Computed values

Calculations on AlInO3 [Pm-3m] with DFT (LDA) yield a D(E) averaged from about 0.2 eV below to about 0.2 eV above EF of 0.258 states/eV per atom.
With r2SCAN+rVV10, we obtain for IrSrBaO4 [I4mm] (-3% equibiaxial strain in (001)) a D(E) averaged from about 0.2 eV below to about 0.2 eV above EF of 0.488 states/eV per atom.
Calculations on Pt3Fe5 [Im-3m] with DFT-PBE yield a D(E) averaged from about 0.2 eV below to about 0.2 eV above EF of 1.315 states/eV per atom, a spin polarisation near the Fermi level of -77.56 % and a largest local magnetic moment (spin contribution) of 2.902 Bohr magnetons.
Calculations on AlB2-type TaB2 with DFT-PBEsol yield a D(E) averaged from about 0.2 eV below to about 0.2 eV above EF of 0.320 states/eV per atom, an average vF of 8.924 10⁵ m/s, a Voigt–Reuss–Hill shear modulus of 210.4 GPa, an aggregate Young's modulus Y (VRH) of 517.7 GPa, a single-crystal elastic constant C11 of 620.5 GPa and a single-crystal elastic constant C12 of 159.8 GPa. In experiments on it, the shear modulus is 228 GPa (powder) and the Young's modulus is 550 GPa.
Calculations on RuTa2CN2 [Cm] with DFT (LDA) yield a D(E) averaged from about 0.2 eV below to about 0.2 eV above EF of 0.305 states/eV per atom.
Calculations on tetragonal CrB [I41/amd] (under uniaxial strain of -1.5% in the [100] direction) with DFT-PBE yield a D(E) averaged from about 0.2 eV below to about 0.2 eV above EF of 0.507 states/eV per atom.
With DFT-PBEsol, we obtain for Ba2RuSnO6 [C2/m] (on the lattice of Sr2RuSnO6) a D(E) averaged from about 0.2 eV below to about 0.2 eV above EF of 0.420 states/eV per atom, a spin polarisation near the Fermi level of -93.69 % and a largest local magnetic moment (spin contribution) of 1.328 Bohr magnetons.
Calculations on hcp Zn [P63/mmc] (under uniaxial strain of +1% in the [0001] direction) with PBE+D3(BJ) yield a D(E) averaged from about 0.2 eV below to about 0.2 eV above EF of 0.187 states/eV per atom, an average vF of 14.98 10⁵ m/s and a uniaxial stress (tension positive) of 1.070 GPa.
Calculations on Cd4S2SeTe [C2/m] with DFT (LDA) yield a D(E) averaged from about 0.2 eV below to about 0.2 eV above EF of 0.181 states/eV per atom.
Calculations on ZrCoNiSi2 [I-4m2] with DFT-PBE yield a D(E) averaged from about 0.2 eV below to about 0.2 eV above EF of 0.538 states/eV per atom, a spin polarisation near the Fermi level of 5.37 % and a largest local magnetic moment (spin contribution) of 0.687 Bohr magnetons.
With SCAN, we obtain for Pd2Si [P63/mmc] (at 1.5 GPa) a D(E) averaged from about 0.2 eV below to about 0.2 eV above EF of 0.424 states/eV per atom.
With PBE+SOC, we obtain for In3Ni2 [P-3m1] (at 8 GPa) a D(E) averaged from about 0.2 eV below to about 0.2 eV above EF of 0.309 states/eV per atom.